When As4BeGe2Zn (space group I-4) is calculated with hybrid DFT (HSE06), the Γ-point frequency of the computational cell's topmost phonon branch is 516.2 1/cm and the energy relative to the composition-weighted average of ZnGeAs2 and BeGeAs2 in their I-42d forms is 11.77 meV per atom. We ran PET-OMat-S (machine-learned potential) on AsCdGaSe (space group R3m) and found that its Hill-averaged shear modulus G_H is 24.61 GPa, its Hill-averaged Young's modulus is 63.32 GPa, its C11 is 82.62 GPa, its C12 is 30.36 GPa, its C13 is 29.41 GPa and its C33 is 103.2 GPa. When F6HfMg (space group Fm-3m) is calculated with GLLB-SC (remark: doubtful), the hole eff. mass (directional harmonic avg.) is 4.508 m_e. In the lab, unstrained TiCoSb (F-43m) shows a thermal conductivity of 24 W/(m K) (polycrystal, 300 K, measured total). In the lab, unstrained TiCoSb (half-Heusler, F-43m) shows a thermal conductivity of 24 W/(m K) (298 K). When half-Heusler titanium cobalt antimonide (+1.6% equibiaxial strain in (001)) is calculated with PET-OMAD-S (machine-learned potential), the directionally averaged lattice thermal conductivity κ_L at room temperature is 16.65 W/m-K, the lattice thermal conductivity perpendicular to the c axis at room temperature is 16.26 W/m-K, the κ_L along the c axis at room temperature is 17.43 W/m-K and the mean κ_lat of the monoisotopic crystal at room temperature is 16.98 W/m-K. Experiment gives RbCaH3 (Pm-3m) a volume of 18.80 Å³/atom (diffraction). When RbCaH3 (rubidium calcium hydride) (space group Pm-3m) is calculated with SCAN, the volume is 18 Å3/atom. When AgAu2Y (space group I4/mmm) is calculated with DFT (PBEsol), the Poisson's ratio (Voigt–Reuss–Hill average) is 0.427. When Cd4Mg2SSe3Te2 (space group C2) is calculated with DFT (PBEsol), the θ_D from elastic constants is 187.6 K and the hole eff. mass (directional harmonic avg.) is 0.271 m_e. When AgAlS4Si (space group I-4) is calculated with DFT-LDA, the hole eff. mass (directional harmonic avg.) is 1.408 m_e, the Hill-averaged shear modulus G_H is 22.26 GPa, the Hill-averaged Young's modulus is 57.76 GPa, the C11 is 68.18 GPa and the C12 is 24.99 GPa. When N6Nb4VZr (space group R3) is calculated with PET-OMat-S (machine-learned potential), the lowest zone-center optical phonon frequency (negative if imaginary) is 181.3 1/cm. When Ca2Cl3O2 (space group C2/m) (-3% strain along [100], no Poisson relaxation) is calculated with DFT (r2SCAN), the average nearest-neighbor distance is 2.228 Å. We ran DFT (PBEsol) on Pd3ScZn2 (space group P4/mmm) and found that its volume is 15 Å3/atom. We ran DD-r²SCANH on ordered GaP0.8Sb0.2 (space group Imm2) (-0.5% equibiaxial strain in (100)) and found that its theoretical smallest direct gap is 1.535 eV. We ran DFT (PBEsol) on IrMoNiZn (space group I-4m2) and found that its compression modulus is 254 GPa. When ordered Rb0.5K0.5H (space group R3m) is calculated with vdW-DF (remark: doubtful), the hole eff. mass (directional harmonic avg.) is 3.896 m_e. We ran r²SCAN+SOC on TaHfMoP3 (space group R3) and found that its volume is 16 Å3/atom. We ran DFT (PBEsol) on Hf4Si4TaW3 (space group I-42m) and found that its electronic density of states near the Fermi level (within about 0.4 eV) is 0.487 states/eV per atom and its Γ-point frequency of the computational cell's topmost phonon branch is 375.5 1/cm. We ran DFT (PBEsol) on BaGa2H2 (space group P-3m1) (remark: doubtful) and found that its e-ph resistivity at room temperature (I ∥ ab) is 32.93 μΩ cm, its c-axis ρ_e-ph at room temperature is 41.34 μΩ cm, its λ_e-ph is 0.082 and its conduction-electron mean free path at room temperature is 35.24 nm. When AuNb6Ta (space group Pm-3) is calculated with BLYP (remark: doubtful: the average over energy may be far from the value at the Fermi level itself, and can even change the other way), the electronic density of states near the Fermi level (within about 0.2 eV) is 1.435 states/eV per atom. We ran DFT (PBEsol) on La2PtPdP2 (space group P-6m2) (-1% biaxial strain in the (0001) plane) and found that its electronic density of states near the Fermi level (within about 0.2 eV) is 0.410 states/eV per atom, its elastic strain energy is 3.742 meV per atom and its mean in-plane stress (negative in compression) is -2.586 GPa. We ran DFT (PBEsol) on AgCsTe (space group P4/nmm) and found that its volume is 34 Å3/atom. When Al3Co2Cu2Ru (space group I4mm) is calculated with DFT (PBEsol) (remark: doubtful: it relaxed to a cell whose proportions differ from the given one's by over 8%), the electronic density of states near the Fermi level (within about 0.4 eV) is 0.818 states/eV per atom, the near-E_F spin polarization is -14.09 %, the Γ-point frequency of the computational cell's topmost phonon branch is 390.7 1/cm, the highest spin moment of any atom is 0.695 μ_B and the energy relative to the composition-weighted average of CoRu2Cu and CoAl2Cu in their P4/mmm forms is 23.25 meV per atom. When Bi4Sb2Se3 (space group P-3m1) is calculated with PBEsol+D3(BJ), the electron effective mass m* is 0.06 m_e. When FeWB4 (space group Immm) is calculated with PET-OMat-S (machine-learned potential), the formation enthalpy is -0.1 eV atom⁻¹. We ran PBEsol+SOC on AsF6O2Pt (space group Cmmm) and found that its total magnetic moment per atom is 0.1 μ_B/atom.